compound & symmetry & case & functional & theoretical band gap Eg [eV] & experiment \\
\hline
Tl3SbTe3 & R3m & - & B3PW91 & 1.35 & - \\
TiO2 & Fd-3m, cubic & -0.8% uniaxial strain along [001] & GW (G0W0 from PBE) & 5.37 & unstrained TiO2 (phase not stated): band gap = 3.2 eV \\
Tl2In2IClBr2 & P4mm & -1.2% uniaxial strain along [110] & HSE06@PBE & 2.07 & - \\
ordered W0.5Mo0.5S2 & P-6m2, hexagonal & +1% uniaxial strain along [11-20] & PBE & 0.89 & unstrained W0.5Mo0.5S2 (alloy, P63/mmc): band gap = 1.4 eV (photoluminescence at ambient conditions) \\
SnGeSe2 & R-3m & -0.5% biaxial strain in the (0001) plane & LDA & 0.00 & - \\
HfCo2Si2 & I4/mmm, tetragonal & - & TPSS & 0.00 & - \\
MoSSe & P63mc, hexagonal & +1.5% biaxial strain in the (0001) plane & GW (G0W0 from PBE) & 0.96 & MoSSe (P3m1): optical gap = 1.68 eV (film, 1 layer, photoluminescence) \\
InNbO2 & R-3m, rhombohedral & - & r2SCAN & 0.00 & - \\
Pb2MgS2Se & P-3m1, trigonal & +2% biaxial strain in the (0001) plane & LDA (VWN) & 0.46 & - \\
2H-CuGaO2 & P63/mmc, hexagonal & - & GW (G0W0 from PBE) & 1.90 & CuGaO2 (phase not stated): optical gap = 3.6 eV (direct absorption edge, at F and L points) \\
Al4ZrC4 & P-3m1, trigonal & - & r²SCAN+D3(BJ) & 0.00 & - \\
Pt4Tl2Bi3Br3 & - & 2D slab, on the lattice of Pt4Tl2Bi3I3 & HSE06@PBE & 1.75 & - \\
fluorite-type SrCl2 & - & +2.25% shear strain between [110] and [001] & GW (G0W0 from PBE) & 7.55 & unstrained SrCl2 (Fm-3m): band gap = 7.5 eV (Cl K and L2) \\
In6AlSb7 & R3, rhombohedral & -3.6% biaxial strain in the (0001) plane, other dimensions held & PBE & 0.00 & - \\
W2Si & I4/mcm, tetragonal & on the lattice of Ta2Si & optB88-vdW & 0.00 & - \\
ordered Sn0.5Ge0.5S & P4mm, tetragonal & - & rVV10 & 0.45 & - \\
tetradymite-type Sb2SeTe2 & - & +2.25% uniaxial strain along [11-20] & PBE+D4 & 0.00 & unstrained Sb2SeTe2 (R-3m): band gap = 0.34 eV (296 K, optical transmission) \\
Ag4PdNiSn2 & Pm, monoclinic & -2% biaxial strain in the (001) plane & PBE+rVV10L & 0.00 & - \\
Be10ZnCdO12 & P1, triclinic & - & HSE06@PBE & 5.01 & - \\
CsPbBr2Cl & P4/mmm, tetragonal & - & PBE & 1.72 & CsPbBr2Cl (alloy, Pnma): band gap = 2.59 eV \\
HfSn2O6 & I4/mmm & - & GW (G0W0 from PBEsol) & 1.75 & - \\
alpha-GeTe & - & at 1.5 GPa & LDA & 0.34 & GeTe (R3m) at ambient pressure: optical gap = 0.5 eV \\
Li2Nb4O11 & C2/m, monoclinic & at 3 GPa & PBE+D3(BJ) & 2.66 & - \\
Nb4ZrCN4 & R3m, rhombohedral & at 7.5 GPa & LDA & 0.00 & - \\